According to r2SCANh, beryllonite (BeNaPO4) (No. 14) has a calculated Eg (direct) of 7.50 eV.

In the lab, LuPt3 (Pm-3m) shows a = 4.027 Å (X-ray powder diffraction). At the GGA-PBE level, L12 LuPt3 (Pm-3m) shows a cell length a of 4.084 angstrom.

Experiment gives NiS (R3m) a formation enthalpy of -82 kJ/mol, or -0.425 eV/atom (millerite, 298.15 K). According to BEEF-vdW, with its ensemble's spread, millerite (NiS) (No. 160) has an E_f of -0.32 eV atom⁻¹.

At the rVV10 level, CuAlTe2 (I-42d) shows an E_f of -0.32 eV atom⁻¹.

As measured, CdTeO3 (phase not stated) has a band gap of 3.9 eV (direct). At the GGA-PBEsol level, β-CdTeO3 shows a calculated electronic band gap of 2.60 eV.

At the r2SCAN+rVV10 level, CsScSe2O6 (No. 62) shows an E_f of -1.94 eV atom⁻¹.

As measured, Fe3O4 (Fd-3m) has a highest zone-centre phonon of 668 cm⁻¹ (inverse spinel, A1g Raman mode, Raman spectroscopy). At the r2SCAN+D4 level, magnetite (Fe3O4) (Fd-3m) (remark: without LO-TO splitting) shows a highest-frequency Γ mode without LO–TO splitting of 650 cm^-1.

Experimentally, AlTa2 (P42/mnm) has a formation enthalpy of -34.2 kJ/mol, or -0.118 eV/atom (298 K, Knudsen effusion mass spectrometry). According to r2SCAN+rVV10, σ-AlTa2 has an E_f of -0.29 eV atom⁻¹.

According to DFT-LDA, green phase CuTm2BaO5 (remark: 4f moments left out) has a local spin moment on Cu of 0.51 μ_B.

When InGdBa2Se5 (Cmc21) is measured, the volume is 29.57 Å³/atom (153 K, diffraction). According to r2SCAN+D4, InGdBa2Se5 (No. 36) has a cell volume per atom of 30.2 Å³/atom.

At the r2SCAN+D4 level, KV2O13I3 (No. 46) shows a calculated Eg (direct) of 1.82 eV.

According to G₀W₀@r2SCAN, Na2CdSnS4 (C2) (on the r2SCAN+rVV10 structure) has a calculated Eg (direct) of 3.62 eV.

In experiments on Li3N (P6/mmm), the formation enthalpy is -164.6 kJ/mol (298 K). According to PET-OMat (a learned potential that was trained on PBE), at its own relaxed structure and not DFT's, Li3N (P6/mmm) has an E_f of -0.40 eV atom⁻¹.

In experiments on SnBaS2 (P21/c), the volume is 28.57 Å³/atom (diffraction). According to r2SCAN+D3, SnBaS2 (No. 14) has a cell volume per atom of 28.9 Å³/atom.

Measurements on FeBO3 (R-3c) find an ordered moment of 4.7 μB (for Fe, 77 K). According to r2SCAN+D3, calcite-type FeBO3 (No. 167) (remark: D3 may have made this false) has a local spin moment on Fe of 3.96 μ_B.

According to DFT-LDA, dhcp La (P63/mmc) has a local spin moment on La of 0.00 μ_B.

At the r2SCAN meta-GGA level, V3LiO8 (No. 11) shows a frequency of the highest optical mode at Γ with LO–TO splitting of 1065 cm^-1.

At the HSEsol level, trirutile Ta2MgO6 shows an optical dielectric constant of 4.40.

In the lab, Ca2CuO3 (Immm) shows a = 3.259, b = 3.779, c = 12.239 Å (diffraction, on the paper's own axes). According to AM05, Ca2CuO3 (Immm) has a cell length a of 3.243 angstrom, a lattice constant b of 3.784 angstrom and a unit-cell parameter c of 12.023 angstrom.

According to BEEF-vdW, HgCr2Se4 (Fd-3m) has a cell volume per atom of 23.8 Å³/atom.

In the lab, PtS2 (P-3m1) shows a highest zone-centre phonon of 343 cm⁻¹ (film, Raman). According to GGA-PBE, 1T-PtS2 (P-3m1) (remark: it relaxed far from the starting structure; without LO-TO splitting) has a highest-frequency Γ mode without LO–TO splitting of 324 cm^-1.

At the r2SCAN meta-GGA level, MgAgAs-type SnNiHf shows a second-order elastic constant C44 of 81.5 GPa and a second-order elastic constant C66 of 81.5 GPa.

At the r2SCAN meta-GGA level, Sn2Ir (No. 225) shows an E_f of -0.30 eV atom⁻¹.

At the MS2 level, HgBaSe2 (No. 26) shows an E_f of -1.26 eV atom⁻¹.

Experiment gives Mg(OH)2 (P-3m1) a formation enthalpy of -924.8 kJ/mol (298.15 K, assessed experimental reference value). At the revTPSS level, brucite Mg(OH)2 (P-3m1) shows an E_f of -1.66 eV atom⁻¹.

At the r2SCAN meta-GGA level, Co4Nb2O9 (P-3c1) shows a calculated Eg (direct) of 0.95 eV.

Experiment gives MoCdTeO6 (P-421m) a volume of 14.07 Å³/atom (293 K, diffraction). At the r2SCANh level, MoCdTeO6 (No. 113) shows a cell volume per atom of 14.1 Å³/atom.

Experiment gives NaCl (Fm-3m) a formation enthalpy of -411.15 kJ/mol (298.15 K). At the GGA-PBEsol level, rock-salt NaCl shows an E_f of -1.84 eV atom⁻¹.

When Bi3TeO9B (P63) is measured, the volume is 13.97 Å³/atom (293 K, diffraction). According to RPBE, Bi3TeO9B (No. 173) has a cell volume per atom of 15.4 Å³/atom.

In the lab, K2CaC2O6 (R-3m) shows a volume of 13.80 Å³/atom (diffraction). At the vdW-DF3-opt2 level, K2CaC2O6 (No. 166) shows a cell volume per atom of 13.5 Å³/atom.

At the r2SCAN+D4 level, SnAg2BaS4 (No. 23) shows an E_f of -0.94 eV atom⁻¹.

When In2Zn3S6 (P3m1) is measured, a = 3.87, c = 18.9 Å (X-ray diffraction). At the revTPSS level, In2Zn3S6 (No. 156) shows a cell length a of 3.883 angstrom and a unit-cell parameter c of 18.249 angstrom.